First-principles data

According to PBEsol, CoFeSi (#62) (remark: doubtful: the run may have ended in a false, metastable or unconverged electronic or spin state) has a net magnetic moment μ of 0.58 Bohr magnetons per atom.
According to PBEsol, AlRuSr2Se6 (#225) has a net magnetic moment μ of 0.17 Bohr magnetons per atom.
At the HSE06 level, Bi2InMgPd8Mn4 (#12) shows a net magnetic moment μ of 1.18 Bohr magnetons per atom.
According to PBEsol, MnCu4ZnAlGa (P4/mmm) (on the lattice of MnCu4ZnInGa) has a net magnetic moment μ of 0.43 Bohr magnetons per atom.
According to LDA, Pt5CrP (#123) (opposite spins on successive (100) layers) has a net magnetic moment μ of 0.00 Bohr magnetons per atom.
According to PBEsol+SOC, U3Si2C2 (#139) has a net magnetic moment μ of 0.42 Bohr magnetons per atom.
According to r2SCAN, CoFe4 (#12) has a net magnetic moment μ of 2.44 Bohr magnetons per atom.
According to PBEsol, CoFe4Ge2 (#166) has a net magnetic moment μ of 1.22 Bohr magnetons per atom.
According to BEEF-vdW, MnRbSb (#129) (lattice parameters set to RbMnAs values) has a net magnetic moment μ of 0.00 Bohr magnetons per atom.
According to OFR2, Co8Ge (I4/mmm) has a net magnetic moment μ of 1.30 Bohr magnetons per atom.
At the r2SCAN level, Ca5CrSe6 (C2/m) shows a net magnetic moment μ of 0.33 Bohr magnetons per atom.
According to HISS, NiMnSrGe2 (#5) has a net magnetic moment μ of 0.83 Bohr magnetons per atom.
According to r2SCAN, CuFeGe (#63) (lattice parameters set to FeCuSi values) has a net magnetic moment μ of 0.00 Bohr magnetons per atom.
At the PBEsol level, Co4Fe3Si (#141) shows a net magnetic moment μ of 1.70 Bohr magnetons per atom.
At the BEEF-vdW level, BiGd4SbS4 (#123) shows a net magnetic moment μ of 2.76 Bohr magnetons per atom.
At the PBEsol+SOC level, Sn4Cu3SrO12 (#204) shows a net magnetic moment μ of 0.15 Bohr magnetons per atom.
At the GAM level, SnMnSr (#129) (external pressure of 1.5 GPa) shows a net magnetic moment μ of 0.00 Bohr magnetons per atom.
At the HSE06 level, sodium manganese dioxide (#13) (uniaxially strained by +0.75% along [001]) shows a net magnetic moment μ of 0.00 Bohr magnetons per atom.
At the mTASK level, Co3Ir3W2 (#187) shows a net magnetic moment μ of 0.50 Bohr magnetons per atom.
At the OFR2 level, Mn2C (#58) (spin-parallel state) shows a net magnetic moment μ of 1.27 Bohr magnetons per atom.
At the WC level, NiCo3Ta2Si4 (#21) (remark: doubtful: the smearing may have much effect on the result) shows a net magnetic moment μ of 0.00 Bohr magnetons per atom.
At the r2SCAN level, Ni6CrSi (#123) shows a net magnetic moment μ of 0.31 Bohr magnetons per atom.
According to r²SCAN+rVV10, Rh4NiAg5 (P3m1) (remark: doubtful) has a net magnetic moment μ of 0.17 Bohr magnetons per atom.
At the WC level, Pt3Ni (#129) shows a net magnetic moment μ of 0.18 Bohr magnetons per atom.
At the HSE06 level, CdCoF5 (Immm) (spins alternating (001) planes) shows a net magnetic moment μ of 0.00 Bohr magnetons per atom.
According to HSE06, NdMgPO (R-3m) (+0.8% biaxial strain in the (11-20) plane) has a net magnetic moment μ of 0.75 Bohr magnetons per atom.
At the LDA+SOC level, GaMoOF2 (#123) (remark: doubtful) shows a net magnetic moment μ of 0.00 Bohr magnetons per atom.
At the PBEsol level, Ce2Zn17 (R-3m) shows a net magnetic moment μ of 0.07 Bohr magnetons per atom.
At the r2SCAN level, Hg2CuTi-type CoMn2Ge (uniaxially strained by +1.2% along [110]) shows a net magnetic moment μ of 1.79 Bohr magnetons per atom. In the lab, unstrained CoMn2Ge (F-43m) shows a saturation moment per atom of 0.7475 μB (polycrystal, 5 K, SQUID).
At the LDA+SOC level, Al5Cr2V2 (#71) (+2% isotropic strain within the (001) plane) shows a net magnetic moment μ of 0.17 Bohr magnetons per atom.
According to PBEsol, NiCoMn6 (#187) has a net magnetic moment μ of 0.00 Bohr magnetons per atom.
At the r2SCAN level, Ni4PdCo2Pt (#47) (uniaxially strained by -0.5% along [100]) (remark: doubtful: the cells may be in different spin or electronic states, so their differences needn't come from the stated change) shows a net magnetic moment μ of 0.96 Bohr magnetons per atom.